Computed values

Calculations on hexagonal close-packed calcium metal (hcp (A3) input geometry) with MEAM (force field) yield an atomic volume of 44 A^3/atom. As measured, Ca (Fm-3m) has a volume of 43.63 Å³/atom (299 K, diffraction).

With PBE+D4, we obtain for trigonal Li$_2$MgO$_2$ (space group P$\bar{3}$m1, trigonal) an atomic volume of 9 A^3/atom.

Calculations on cubic AlLiSi (space group F$\bar{4}$3m, cubic) with PBEsol yield an atomic volume of 17 A^3/atom. In experiments on it, the volume is 17.38 Å³/atom (diffraction).

Calculations on wurtzite ZnO (space group P63mc) (+2.4% biaxial strain in the (0001) plane) with SevenNet-l3i5 (machine-learned potential) yield an atomic volume of 13 A^3/atom. In experiments on unstrained ZnO (P63mc), the volume is 11.90 Å³/atom (293 K, diffraction).

With PBEsol, we obtain for AlBAs2 (space group P-4m2) an atomic volume of 18 A^3/atom.

Calculations on trigonal C$_2$Hf$_2$NZr (space group P3m1, trigonal) with PET-OMAD-S (machine-learned potential) yield an atomic volume of 12 A^3/atom.

Calculations on rhombohedral AsCTi$_2$ (space group R$\bar{3}$m, rhombohedral) with MACE-MPA-0 (machine-learned potential) yield an atomic volume of 13 A^3/atom.

Calculations on zinc-blende BP (space group F-43m) with PET-OMat-S (machine-learned potential) yield an atomic volume of 12 A^3/atom. Experimentally, it has a volume of 11.77 Å³/atom (diffraction).

With PET-OMat-S+D3(BJ) (machine-learned potential), we obtain for cubic aluminium antimonide (space group F$\bar{4}$3m, cubic) an atomic volume of 29 A^3/atom. Experiment gives it a volume of 28.86 Å³/atom (diffraction).

With MACE-MPA-0 (machine-learned potential), we obtain for NbW7 (space group Im-3m) an atomic volume of 16 A^3/atom.

Calculations on rhombohedral CNaOP (space group R3m, rhombohedral) with SevenNet-0 (machine-learned potential) yield an atomic volume of 23 A^3/atom.

With PBEsol, we obtain for rutile SnO2 (space group P42/mnm) (started as rutile) an atomic volume of 12 A^3/atom. When it is measured, the volume is 11.91 Å³/atom (diffraction).

With PBEsol, we obtain for MgAgAs-type GePtTi (at 12 GPa) an atomic volume of 16 A^3/atom.

With PET-OMAD-S (machine-learned potential), we obtain for zinc-blende ZnS (space group F-43m) (+2% biaxial strain in the (001) plane) an atomic volume of 20 A^3/atom. As measured, unstrained ZnS (F-43m) has a volume of 20.51 Å³/atom (diffraction).

With rigid-ion Morse (force field), we obtain for rock-salt strontia ((001)-plane biaxial strain: -3%) an atomic volume of 16 A^3/atom. Experiment gives unstrained SrO (Fm-3m) a volume of 17.19 Å³/atom (298 K, diffraction).

With r2SCAN, we obtain for trigonal GaHSnSr (space group P3m1, trigonal) (+4.5% axial strain in the [0001] direction) an atomic volume of 23 A^3/atom. Measurements on unstrained GaHSnSr (P3m1) find a volume of 22.59 Å³/atom (diffraction).

With PBEsol, we obtain for Ga4Sb3As (space group P-43m) an atomic volume of 27 A^3/atom.

Calculations on HfRuPtSi2 (space group I-4m2) with PET-OMat-S (machine-learned potential) yield an atomic volume of 16 A^3/atom.

Calculations on D022 vanadium trialuminide (at 12 GPa) with PET-MAD-S 1.6 (machine-learned potential) yield an atomic volume of 13 A^3/atom.

Calculations on trigonal Cd$_2$HgS$_3$ (space group P3m1, trigonal) with PBE+D3 yield an atomic volume of 26 A^3/atom.

Calculations on pyrite-type platinum diphosphide (space group Pa$\bar{3}$, cubic) with PET-OMAD-S (machine-learned potential) yield an atomic volume of 15 A^3/atom. When it is measured, the volume is 15.40 Å³/atom (diffraction).

With PET-OMAD-S (machine-learned potential), we obtain for hexagonal ordered Hf$_{0.25}$Zr$_{0.75}$N (space group P$\bar{6}$m2, hexagonal) an atomic volume of 12 A^3/atom.

Calculations on rhombohedral sodium titanium disulfide (space group R$\bar{3}$m, rhombohedral) with LDA yield an atomic volume of 17 A^3/atom. Experimentally, NaTiS2 (R-3m) has a volume of 17.87 Å³/atom (diffraction).

With LDA, we obtain for 2H-SnS2 (space group P-3m1) (+1% biaxial strain in the (0001) plane) an atomic volume of 22 A^3/atom.

With PET-MAD-S 1.6+D3(BJ) (machine-learned potential), we obtain for zinc-blende beryllium sulphide (space group F$\bar{4}$3m, cubic) an atomic volume of 14 A^3/atom.

Calculations on fcc La (space group Fm-3m) (-1% biaxial strain in the (001) plane) with PBEsol yield an atomic volume of 33 A^3/atom. As measured, unstrained La (Fm-3m) has a volume of 37.30 Å³/atom (diffraction).

Calculations on sulvanite Cu3NbSe4 (space group P-43m) with PET-OMAD-S (machine-learned potential) yield an atomic volume of 22 A^3/atom.

Calculations on B2 MgTl (space group Pm$\bar{3}$m, cubic) with PBEsol yield an atomic volume of 24 A^3/atom. Measurements on it find a volume of 23.88 Å³/atom (diffraction).

With PET-OMAD-S (machine-learned potential), we obtain for tetragonal AgAl$_2$La (space group P4/nmm, tetragonal) an atomic volume of 21 A^3/atom.

With PBEsol, we obtain for rock-salt titanium monocarbide (space group Fm$\bar{3}$m, cubic) (-1.5% axial strain in the [111] direction) an atomic volume of 10 A^3/atom. Experimentally, unstrained TiC (Fm-3m) has a volume of 10.13 Å³/atom (diffraction).

Calculations on cubic STeW (space group F$\bar{4}$3m, cubic) with PET-OMAD-S (machine-learned potential) yield an atomic volume of 22 A^3/atom.

Calculations on trigonal AlN$_2$Y (space group P3m1, trigonal) with MACE-MPA-0+D3(BJ) (machine-learned potential) yield an atomic volume of 14 A^3/atom.